Computed values

Q: What does GGA-PBEsol give for monoclinic Fe2LuYCGe2 in Cm?
A: The computed band gap is 0.00 eV.

Task: estimate the HSE result for tetragonal CrRaS2 in P4/nmm (ferromagnetic (110) planes stacked antiferromagnetically).
Answer: largest spin moment on one atom 3.468 μB

Task: estimate the GGA-PBEsol result for HfZrC2 in P4/mmm.
Answer: computed band gap 0.00 eV

Task: estimate the PET-OMat-S (machine-learned potential) result for orthorhombic Al6Fe5 in Immm.
Answer: lowest optical phonon at the zone centre (negative if imaginary) 123.8 cm⁻¹

Task: estimate the vdW-DF2 result for shandite-type Sn2Co3S2 (-0.5% isotropic strain within the (10-10) plane).
Answer: density of states within about 0.2 eV of the Fermi level 0.447 states/eV per atom, spin polarisation near the Fermi level 53.16 % and largest spin moment on one atom 0.344 μB
Measurements on unstrained Sn2Co3S2 (rhombohedral shandite, R-3m) find an ordered moment of 0.33 μB (single crystal, for Co, 10 K, SQUID hysteresis loop).

Task: estimate the HSE06+D3 result for triclinic C6H16B2Cl4N2 in P-1 (+3% isotropic strain within the (001) plane).
Answer: lattice constant a 6.603 Å, lattice constant b 7.148 Å, lattice constant c 7.723 Å, density 1.489 g/cm³, mean distance to the nearest neighbour 1.248 Å and shortest distance from C to its first shell of neighbours 1.084 Å

Task: estimate the HSE result for rhombohedral AuSrS2 in R-3m.
Answer: computed band gap 0.00 eV

Q: What does r²SCAN give for rhombohedral AlCo6 in R-3 (P = 1.5 GPa)?
A: The density of states within about 0.2 eV of the Fermi level is 0.969 states/eV per atom, the spin polarisation near the Fermi level is -69.80 % and the largest spin moment on one atom is 1.894 μB.

Q: What does r²SCAN give for orthorhombic bismuth tantalate in Cmc21?
A: The hole mass (harmonic mean over directions) is 1.375 m_e.

Q: What does r²SCAN give for orthorhombic Cu3Ir2Ni in Pmmm?
A: The density of states within about 0.2 eV of the Fermi level is 0.895 states/eV per atom, the shear modulus (Hill average) is 80.60 GPa, the Young's modulus (Hill average) is 216.4 GPa, the Poisson's ratio (Hill average) is 0.343, the longitudinal speed of sound in a polycrystal is 4.871 km/s and the transverse speed of sound in a polycrystal is 2.383 km/s.

Q: What does HSE give for rhombohedral HfNiLa2O6 in R-3 (remark: not the ground state)?
A: The density is 7.831 g/cm³, the mean distance to the nearest neighbour is 2.125 Å, the lattice constant a is 5.731 Å, the lattice constant c is 13.66 Å and the mean distance from the Hf site to its 6 nearest neighbours is 2.063 Å.

Task: estimate the PET-MAD-S 1.6 (machine-learned potential) result for monoclinic Bi3Ca3As2PS3 in Cm.
Answer: bulk modulus 49 GPa